First-principles data

| compound | symmetry | system | method | remark | result | experimental value |
|---|---|---|---|---|---|---|
| Ti8CN3 | C222 | at 4 GPa | GFN1-xTB (tight binding) | - | volume 12 Å³/atom | - |
| Ge2SbAlS5 | - | 2D sheet, +0.8% biaxial strain in its plane | DFT-HSE06 | doubtful | ionization energy 5.1 eV | - |
| ReFePtNi | Pmmm | on the lattice of MnFePtNi | DFT-PBE | - | mean distance to the nearest neighbour 2.630 Å; mean distance from the Re site to its 12 nearest neighbours 2.648 Å | - |
| layered LiNiO2 | R-3m | +1.5% biaxial strain in the (0001) plane | PW91 | - | mean Fermi velocity 1.562 10⁵ m/s; spin polarisation near the Fermi level 99.99 %; largest spin moment on one atom 0.788 μB | - |
| Li2PtCd | F-43m | - | DFT-PBE | - | density 8.217 g/cm³; mean distance to the nearest neighbour 2.763 Å; lattice constant a 6.381 Å; mean distance from the Cd site to its 8 nearest neighbours 2.763 Å | - |
| BN | F-43m | +2% biaxial strain in the (001) plane | mBJ | - | computed smallest direct gap 9.829 eV | BN (hexagonal layered, P63/mmc): smallest direct gap 6.36 eV (film, 300 K, photocurrent excitation spectroscopy) |
| ScZnAlC2 | P-4m2 | - | MACE-MPA-0 (machine-learned potential) | without LO-TO splitting | highest zone-center phonon frequency 576 cm-1 | - |
| BaSrTi2O6 | Pmm2 | +0.8% uniaxial strain along [001] | DFT (LDA) | doubtful | hole mass (harmonic mean over directions) 1.192 m_e | - |
| MgZn2SeTe2 | Imm2 | -1.6% biaxial strain in the (001) plane | DFT-PBEsol | - | computed smallest direct gap 1.147 eV | - |
| CdZnSSe | Pmm2 | +1.6% uniaxial strain along [001] | PBEsol+SOC | - | computed smallest direct gap 0.663 eV | Cd0.5Zn0.5S0.5Se0.5 (wurtzite, P63mc): band gap 2.43 eV (film, 300 K, optical transmission) |
| In4GeO8 | C2/m | - | DFT-PBEsol | - | mean electron effective mass 0.20 m_e | - |
| AlCu | P-6m2 | +2.4% biaxial strain in the (0001) plane | SevenNet-l3i5 (machine-learned potential) | - | energy relative to the unstrained cell 6.638 meV/atom; mean in-plane stress, positive in tension 3.092 GPa | - |
| Mn2RuPtAs2 | Pmn21 | on the lattice of Mn2RuPtP2 | optB88-vdW | - | density of states within about 0.4 eV of the Fermi level 0.509 states/eV per atom; spin polarisation near the Fermi level -21.23 %; largest spin moment on one atom 2.948 μB | - |
| SnSi2 | C2/m | - | GFN1-xTB (tight binding) | - | volume 25 Å³/atom | - |
| SrPbZr2O6 | Pmm2 | at 5 GPa | DFT-PBE | - | volume 14 Å³/atom | - |
| Y2GeMoS8 | I-4m2 | -3% biaxial strain in the (001) plane | DFT-PBEsol | - | strain normal to the (001) plane 1.954 % | - |
| monoclinic WP2 | - | -1.6% uniaxial strain along [010] | DFT-PBEsol | - | density of states within about 0.2 eV of the Fermi level 0.260 states/eV per atom; energy relative to the unstrained cell 3.550 meV/atom; uniaxial stress, positive in tension -4.816 GPa | - |
| ZrSi2CGe2 | Cm | - | DFT-PBE | - | computed band gap 0.0 eV | - |
| 2H-SiC | P6_3mc | -1.5% uniaxial strain along [11-20], other dimensions held | GFN1-xTB (tight binding) | - | lowest optical phonon at the zone centre (negative if imaginary) 233.1 cm⁻¹ | - |
| Ge6SeTe5 | Cm | -1% biaxial strain in the (001) plane | HSE06@PBE | - | computed band gap 0.7 eV | - |
| WMoS4 | - | sheet | HSE03 | - | computed band gap 2.2 eV | - |
| AuBi | P4/mmm | - | DFT-PBE | - | volume 24 Å³/atom | - |
| Ta2Al3 | P4/m | - | PET-OMat-S (machine-learned potential) | - | elastic constant C44 100.7 GPa | - |
| Rb | Im-3m | - | DFT-r2SCAN | - | volume 95 Å³/atom | volume 88.23 Å³/atom (77 K, diffraction) |